Calculated properties

Formula; Space group; Theory; Remark; Result; experiment
ZnAt₂; I-42d; PET-MAD-S 1.6 (machine-learned potential); doubtful: it relaxed to a cell whose proportions differ from the given one's by over 8%; V/N 40 Å^3/atom; -
Zr₆GeSi; P-6m2; optB88-vdW; -; electronic density of states near the Fermi level (within about 0.2 eV) 0.725 states/eV per atom; -
cadmium rhodium telluride (CdRhTe); F-43m; DFT (PBEsol); -; formation energy per atom -0.2 eV/atom; -
UNI; P4/nmm; rVV10; -; V/N 24 Å^3/atom; volume = 24.43 Å³/atom (diffraction)
zirconium iron aluminum oxide (Zr₄FeAl₂O); P-3m1; SevenNet-l3i5 (machine-learned potential); -; V/N 18 Å^3/atom; -
ScSbSeTe2; R3m; rVV10; -; formation energy per atom -0.8 eV/atom; -
FeCoSe; P-3m1; HSE06+D3(BJ); -; "electronic density of states near the Fermi level (within about 0.2 eV) 0.105 states/eV per atom; spin polarisation of the electronic states near the Fermi level -98.23 %; largest local magnetic moment (spin contribution) 3.039 μB"; -
IrSbTe; P2₁/c; revTPSS; -; V/N 23 Å^3/atom; -